When Ca2N (R-3m) is measured, the volume is 24.02 Å³/atom (298 K, diffraction). Calculations on dicalcium nitride (R-3m) with PBE+D3(BJ) yield a volume of 23.0 Å³/atom.
With GW (G0W0@PBE), we obtain for Mg₃ZnO₄ (Pm-3m) (+1.6% isotropic strain within the (001) plane) a calculated smallest direct gap of 4.912 eV.
With DFT-PBEsol, we obtain for L10 NiCu (P4/mmm) (-2.4% isotropic strain within the (001) plane) a lowest optical phonon at the zone centre (negative if imaginary) of 190.4 cm⁻¹.
With DFT (LDA), we obtain for Sn₄S₅Se₃ (Cm) (Cm-type order, 46% pairs of dissimilar atoms) an energy relative to the Cm order with 33% unlike pairs of -3.340 meV/atom.
With HSE06@PBE, we obtain for Ga₃P₂As (P3m1) (at the lattice parameters of Al₃P₂As) a calculated band gap of 1.99 eV.
With RPBE, we obtain for InGa2P2As (P3m1) an electron effective mass of 0.07 m_e.
Experiment gives AlN (Fm-3m) a bulk modulus of 221 GPa (rocksalt). Calculations on B1 aluminum nitride with DFT-PBE yield a bulk modulus of 246 GPa.
Calculations on 1T-titanium(IV) sulfide (+2% biaxial strain parallel to (0001), zero out-of-plane strain) with r2SCAN+rVV10 yield a mean distance to the nearest neighbour of 2.438 Å, a shortest distance from S to its first shell of neighbours of 2.438 Å and a longest distance from S to its first shell of neighbours of 2.438 Å.
Calculations on NbN (Fm-3m) with DFT-PBE (remark: doubtful) yield a mean Fermi velocity of 8.397 10⁵ m/s.
Calculations on Rb2Na2PBr (P4mm) with DFT (LDA) yield a shear modulus (Hill average) of 8.83 GPa, a Young's modulus (Hill average) of 23.22 GPa, an elastic constant C11 of 42.23 GPa, an elastic constant C12 of 3.60 GPa, an elastic constant C13 of 16.63 GPa and an elastic constant C33 of 30.04 GPa.
With PBE+D3(BJ), we obtain for WNbS2Se2 (P3m1) (+3% biaxial strain in the (0001) plane) a density of states within about 0.2 eV of the Fermi level of 0.498 states/eV per atom, an energy relative to the unstrained cell of 23.60 meV/atom and a mean in-plane stress, positive in tension of 6.423 GPa.
Calculations on Co3Ni3Cd2C2 (Pmmm) with MACE-MPA-0 (machine-learned potential) (remark: without LO-TO splitting) yield a highest zone-center phonon of 484 cm-1.
With DFT-r2SCAN, we obtain for Au₂GePSb (Amm2) a density of states within about 0.2 eV of the Fermi level of 0.357 states/eV per atom.
With AM05, we obtain for BiRuFe2O6 (R3) (remark: doubtful: it includes the strain energy of another functional's geometry) a formation energy of -1.00 eV/atom.
Calculations on Au₂Cu₂In₃Sn (Pmm2) with DFT-PBEsol (remark: doubtful: it includes the strain energy of another functional's geometry) yield a formation energy of -0.08 eV/atom.
Calculations on WTiO4 (Cmmm) (+1.6% uniaxial strain along [010]) with DFT-PBEsol yield a calculated band gap of 0.00 eV.
With DFT-PBEsol, we obtain for IrCu (P6₃/mmc) a lowest optical phonon at the zone centre (negative if imaginary) of 52.23 cm⁻¹.
With PBE+D3(BJ), we obtain for NbMoS3Se (P3m1) (at 1.5 GPa) a volume of 18.0 Å³/atom.
Calculations on WC-type molybdenum mononitride (P-6m2) with DFT-PBEsol yield a lowest optical phonon at the zone centre (negative if imaginary) of 502.6 cm⁻¹.
With PET-OMat-S (machine-learned potential), we obtain for Mo3Mn3IrPt (Pm) a shear modulus (Hill average) of 104.4 GPa, a Young's modulus (Hill average) of 273.5 GPa, a Poisson's ratio (Hill average) of 0.309, a longitudinal speed of sound in a polycrystal of 5.442 km/s, a transverse speed of sound in a polycrystal of 2.859 km/s and an elastic Debye temperature of 398.3 K.
Calculations on Al2PBr (R3m) (on the lattice of Ga2PBr) with PBE+D3(BJ) yield a mean distance to the nearest neighbour of 2.491 Å and a mean distance from the Al site to its first shell of neighbours of 2.529 Å.
Calculations on Li8PbGeO8 (Amm2) with SevenNet-0 (machine-learned potential) yield a formation energy of -1.81 eV/atom.
With PET-OMat-S (machine-learned potential), we obtain for ZrTiSi₂ (Pmc2₁) a volume of 16.5 Å³/atom.
With DFT-PBE, we obtain for Ga₃AlO₆ (Cm) (+3% axial strain along [001] at fixed cross-section) a hole mass (harmonic mean over directions) of 3.854 m_e.